Simulation summary

Hf2CP (#194) by MACE-MPA-0 (machine-learned potential) → energy of formation -1.16 eV/atom
NiSnO3 (#148) by LDA+U → largest spin moment on one atom 1.774 μB
TiV2Ru (F-43m) by r2SCAN → lowest optical phonon at the zone centre (negative if imaginary) 218.8 cm⁻¹
Cu2ZnPd (#225) by PBEsol → density of states within about 0.4 eV of the Fermi level 0.323 states/eV per atom, highest zone-centre vibration of the computed cell 227.9 cm⁻¹
TiSi5C6 (R3) by PET-OMAD-S (machine-learned potential) (remark: without LO-TO splitting) → top optical phonon 804 cm-1
Ca2HfZrSb3P (#6) by r2SCAN → volume 26.3 Å³/atom
Ba2PdPtH8 (#12) by PBEsol → bulk modulus 36 GPa
Cd3Zn3SeTe5 (#156), at 1 GPa by Stillinger-Weber (force field) → volume 29.4 Å³/atom
orthorhombic SnSe (#62) by HSE06 → calculated band gap 1.03 eV; vs observed: band gap = 0.9 eV (Pnma, indirect)
Sr2CaPbS4 (#10) by PET-OMAD-S (machine-learned potential) → lowest optical phonon at the zone centre (negative if imaginary) 55.59 cm⁻¹
In2Ga2SbAs3 (#156) by HSE06 → energy of formation -0.33 eV/atom
Rb2In2SiGe3O12 (P1), on the lattice of K2In2SiGe3O12 by PBEsol (remark: without LO-TO splitting) → top optical phonon 964 cm-1
Pt4Al3GaGe4 (P-43m) by PBEsol (remark: doubtful) → density of states within about 0.4 eV of the Fermi level 0.356 states/eV per atom
ZnO (P3m1) by r²SCAN+D3(BJ) → calculated band gap 1.21 eV; vs observed: ZnO (wurtzite, P63mc): band gap = 3.37 eV (bulk)
Hf2Zr3TiN6 (#189) by HSEsol → volume 11.2 Å³/atom
YHfNbO6 (#163) by vdW-DF3-opt1 (remark: doubtful) → hole mass (harmonic mean over directions) 1.534 m_e
ScCo2Sn (Fm-3m), -1.5% biaxial strain in the (001) plane by HSE06 → density of states within about 0.2 eV of the Fermi level 0.501 states/eV per atom, spin polarisation near the Fermi level -57.25 %, largest spin moment on one atom 1.789 μB; vs observed: unstrained ScCo2Sn (Fm-3m): ordered moment = 0.55 μB (for Co, magnetization at 5 K)
MgGa2SeS2Te (#1) by mBJ → calculated band gap 2.93 eV
LaNiGe (#129), on the lattice of LaRuGe by r2SCAN → mean distance to the nearest neighbour 2.666 Å, mean distance from the Ni site to its 4 nearest neighbours 2.498 Å
W (Pm-3n), +1% uniaxial strain along [110] by r2SCAN → lowest optical phonon at the zone centre (negative if imaginary) 98.98 cm⁻¹
BiSbOS2 (#129), +3% biaxial strain in the (001) plane by LDA → energy relative to the unstrained cell 21.49 meV/atom, mean in-plane stress, positive in tension 5.519 GPa
Hf5Ni3 (P4/mmm) by r2SCAN → energy of formation -0.31 eV/atom
Pb4CdHgS4Se2 (#1) by HSE06 → energy of formation -0.50 eV/atom
Ba5Ta4O15 (P-3m1), -1.6% uniaxial strain along [1-100] by r²SCAN50 → calculated band gap 7.95 eV; vs observed: unstrained Ba5Ta4O15 (layered perovskite type, P-3m1): band gap = 3.9 eV (powder)
Ge3Si6C (#8), +1.5% uniaxial strain along [001] by r2SCAN → longest distance from C to its first shell of neighbours 2.171 Å, mean transverse strain -0.241 %
Sc3Ir2Sn (#123) by r2SCAN → volume 18.8 Å³/atom
CsCd4P2As (#123) by SCAN → calculated band gap 0.71 eV
Ti6RuTe2 (#189) by PBEsol+SOC → density of states within about 0.2 eV of the Fermi level 1.078 states/eV per atom
PtSi4C4Sn (P3m1), +0.5% biaxial strain in the (11-20) plane by r2SCAN (remark: without LO-TO splitting) → top optical phonon 904 cm-1
CaSn2S3 (#139) by vdW-DF3-opt2 → elastic constant C44 15.92 GPa, Poisson's ratio (Hill average) 0.275, longitudinal speed of sound in a polycrystal 4.793 km/s, transverse speed of sound in a polycrystal 2.672 km/s, elastic Debye temperature 307.4 K
LaTaNbRu3 (#139) by PET-OMat-S (machine-learned potential) → bulk modulus 148 GPa
HfTeH2 (#160) by HSE12s → calculated smallest direct gap 1.328 eV, hole mass (harmonic mean over directions) 0.254 m_e